Computed values

SrCaO2 (space group R-3m) was studied in PET-OMAD-S (machine-learned potential), where its bulk modulus K equals 101 GPa.

Within r2SCAN meta-GGA, monoclinic W2GaC (space group Cm) is found to have a N(E) within ~0.4 eV of E_F of 0.544 states/eV per atom.

trigonal In2GaAlP4 (space group P3m1) (under 8 GPa pressure) was studied in DFT (PBEsol) (remark: without LO-TO splitting), where its maximum zone-center phonon frequency (no LO-TO splitting) equals 479 cm^-1.

orthorhombic Pb3ZnSn2Te6 (space group Amm2) (fixed Pb3CdSn2Te6 cell) was studied in DFT (PBEsol), where its lowest optical-branch frequency at the BZ center (negative for an imaginary mode) equals -89.68 cm^-1.

Within DFT (PBEsol), Be2Si2P3As (space group C2) is found to have a hole conductivity effective mass (directional harmonic mean) of 0.285 m_0, a Voigt–Reuss–Hill shear modulus of 67.34 GPa, a polycrystalline Young's modulus (Hill) of 163.1 GPa, a ν_H of 0.211 and a longitudinal wave speed c_L in a polycrystal of 7.889 km s⁻¹.

KSrIrH6 (space group F-43m) was studied in HSE06 hybrid DFT, where its calculated energy gap equals 4.59 eV.

monoclinic CuAl2Se3Br (space group Cm) was studied in LDA+U, where its calculated energy gap equals 1.40 eV.

Within r2SCAN meta-GGA, tetragonal SrAl2S4 (space group I422) is found to have a calculated energy gap of 4.34 eV.

orthorhombic Mg3SSe2 (space group Immm) ((001) biaxial strain, ε = +2%) was studied in r2SCAN meta-GGA, where its distance from Se to its farthest first-shell neighbor equals 2.762 Å and its (001) out-of-plane strain equals -0.988 %.

Within DFT (PBEsol), KTaO3 (space group Pm-3m) (started as Pm-3m) is found to have a lattice parameter a of 3.985 Å, a density ρ of 7.032 g/cm3, an avg. NN distance r_NN of 2.158 Å and a d_min(Ta–any atom) of 1.993 Å. Experimentally, KTaO3 (Pm-3m) has a = 3.989 Å (perovskite, cubic, 298 K) and a density of 7.013 g/cm³ (perovskite type, X-ray cell volume).

Within r2SCANh, rhombohedral Pb2CdSn2S5 (space group R-3m) (+1.5% (0001) biaxial strain, out-of-plane dimension fixed) is found to have a calculated energy gap of 0.86 eV.

Within r2SCAN meta-GGA, tetragonal Hf4ZrN4 (space group I4/m) is found to have a lowest optical-branch frequency at the BZ center (negative for an imaginary mode) of 123.0 cm^-1.

rhombohedral MgSiO3 (space group R32) was studied in PET-OMat-S (machine-learned potential), where its average volume per atom equals 8.9 Å^3/atom. Measurements on MgSiO3 (Pbca) find a volume of 10.39 Å³/atom (diffraction).

Cd3Zn3S4Te2 (space group P3m1) was studied in r2SCAN meta-GGA, where its lowest optical-branch frequency at the BZ center (negative for an imaginary mode) equals 23.47 cm^-1, its κ_l,avg (300 K) equals 5.965 W/m-K, its κ_ph(300 K) perpendicular to the c axis equals 6.773 W/m-K and its average κ_L at 300 K (isotopically pure) equals 6.130 W/m-K.

Within r2SCANh, zinc-blende AlP (space group F-43m) ((110) biaxial strain, ε = -1%) is found to have a calculated energy gap of 2.27 eV. In experiments on unstrained AlP (F-43m), the band gap is 2.42 eV (298 K).

Within AM05, cubic LaAu4Sb (space group F-43m) is found to have an average volume per atom of 21.0 Å^3/atom.